Calculated properties

Formula & Space group & Method & Result & experiment \\
\hline
BiMg2BaAs & C2/m & PBEsol & density 5.256 g/cm³; mean distance to the nearest neighbour 2.891 Å; lattice constant a 17.70 Å; lattice constant b 4.648 Å; lattice constant c 8.081 Å; β of the conventional cell 116.7 ° & - \\
Ag2Mg2SbAs & P-4m2 & PBEsol & density 6.012 g/cm³; mean distance to the nearest neighbour 2.733 Å; mean distance from Sb to its 4 nearest neighbours 2.782 Å; mean distance from As to its 4 nearest neighbours 2.708 Å & - \\
ordered Mg0.25Cd0.75Te & P-43m & PBEsol & density 5.323 g/cm³; mean distance to the nearest neighbour 2.796 Å; lattice constant a 6.479 Å; mean distance from Cd to its 4 nearest neighbours 2.812 Å; mean distance from Mg to its 4 nearest neighbours 2.786 Å & - \\
full-Heusler SnPd2Lu & - & PBEsol & density 11.59 g/cm³; mean distance to the nearest neighbour 2.868 Å; lattice constant a 6.622 Å; mean distance from the Lu site to its 8 nearest neighbours 2.868 Å & a = 6.645 Å (diffraction) \\